{"formula": "MoWS4", "sg": "Cm", "xc": "PET-OMat-S+D3(BJ) (machine-learned potential)", "mean atomic volume [A^3/atom]": 18}
{"formula": "HfNbN2", "sg": "C2/m", "xc": "MACE-MPA-0 (machine-learned potential)", "mean atomic volume [A^3/atom]": 11}
{"formula": "SnSiO4", "sg": "I41md", "xc": "rigid-ion Morse (force field)", "mean atomic volume [A^3/atom]": 10}
{"formula": "Au3In", "sg": "I4/mmm", "experiment": "Au3In (Pmmn): volume 17.98 Å³/atom (diffraction)", "xc": "PBEsol", "mean atomic volume [A^3/atom]": 18}
{"formula": "GeAs", "sg": "P4/mmm", "xc": "PBE", "mean atomic volume [A^3/atom]": 20}
{"formula": "B1 zinc oxide", "experiment": "ZnO (P63mc): volume 11.90 Å³/atom (298 K, diffraction)", "xc": "PBE", "mean atomic volume [A^3/atom]": 10}
{"formula": "fcc aluminum", "experiment": "volume 16.60 Å³/atom (diffraction)", "xc": "r2SCAN+D4", "mean atomic volume [A^3/atom]": 16}
{"formula": "hexagonal cesium cadmium bromide", "experiment": "CsCdBr3 (P63mc): volume 34.87 Å³/atom (293 K, diffraction)", "xc": "PBE", "mean atomic volume [A^3/atom]": 38}
{"formula": "C2Si", "sg": "P3m1", "xc": "Tersoff (force field)", "mean atomic volume [A^3/atom]": 9}
{"formula": "PdNiGe2", "sg": "Pmn2_1", "xc": "PBEsol", "mean atomic volume [A^3/atom]": 15}
{"formula": "zirconium", "sg": "Fm-3m", "experiment": "Zr (Im-3m): volume 23.72 Å³/atom (diffraction)", "xc": "MACE-MPA-0 (machine-learned potential)", "mean atomic volume [A^3/atom]": 23}
{"formula": "NaLiAl2O4", "sg": "C2/m", "xc": "SevenNet-l3i5 (machine-learned potential)", "mean atomic volume [A^3/atom]": 9}
{"formula": "TiNb2CN2", "sg": "I4mm", "xc": "MACE-MPA-0 (machine-learned potential)", "mean atomic volume [A^3/atom]": 11}
{"formula": "zinc-blende aluminum arsenide", "sg": "F-43m", "experiment": "volume 22.67 Å³/atom (diffraction)", "xc": "LAK", "mean atomic volume [A^3/atom]": 24}
{"formula": "YScInN3", "sg": "I4mm", "xc": "PBEsol", "mean atomic volume [A^3/atom]": 13}
{"formula": "Bi3SbS6", "sg": "Cm", "xc": "rev-vdW-DF2", "mean atomic volume [A^3/atom]": 25}
{"formula": "Sn2TeSe3", "sg": "C2/m", "xc": "LDA", "mean atomic volume [A^3/atom]": 26}
{"formula": "C38-type manganese aluminum germanide", "experiment": "volume 15.15 Å³/atom (diffraction)", "xc": "PBEsol", "mean atomic volume [A^3/atom]": 14}
{"formula": "MnFeP2", "sg": "Pmn2_1", "xc": "PET-OMat-S (machine-learned potential)", "mean atomic volume [A^3/atom]": 11}
{"formula": "TaNbSe8I", "sg": "I422", "xc": "MACE-MPA-0 (machine-learned potential)", "mean atomic volume [A^3/atom]": 29}
{"formula": "ZrMoSi", "sg": "Fmmm", "xc": "PBE", "mean atomic volume [A^3/atom]": 17}
{"formula": "Al2GaBAs4", "sg": "P-42m", "xc": "GFN1-xTB (tight binding)", "mean atomic volume [A^3/atom]": 20}
{"formula": "W2S3Se", "sg": "Pm", "xc": "PBE+D3(BJ)", "mean atomic volume [A^3/atom]": 18}
{"formula": "Mg2ZnO3", "sg": "C2/m", "xc": "rigid-ion Morse (force field)", "mean atomic volume [A^3/atom]": 9}
{"formula": "BaPbSr2Sn4O12", "sg": "I4/mmm", "xc": "PBE", "mean atomic volume [A^3/atom]": 14}
{"formula": "Mg4ZrGeO8", "sg": "I-4", "xc": "PBEsol", "mean atomic volume [A^3/atom]": 13}
{"formula": "HfTi2N3", "sg": "Immm", "xc": "PBE", "mean atomic volume [A^3/atom]": 10}
{"formula": "GeSb2Se2Te2", "sg": "R3m", "xc": "rev-vdW-DF2", "mean atomic volume [A^3/atom]": 29}
{"formula": "MnFePt", "sg": "P3m1", "xc": "PET-OMat-S (machine-learned potential)", "mean atomic volume [A^3/atom]": 14}
{"formula": "RbKGeF6", "sg": "P3m1", "xc": "PBE", "mean atomic volume [A^3/atom]": 16}
{"formula": "Cd2TeS", "sg": "P4/mmm", "xc": "r2SCAN", "mean atomic volume [A^3/atom]": 24}
{"formula": "PdCuSi2Ge2", "sg": "R3m", "xc": "PBE", "mean atomic volume [A^3/atom]": 17}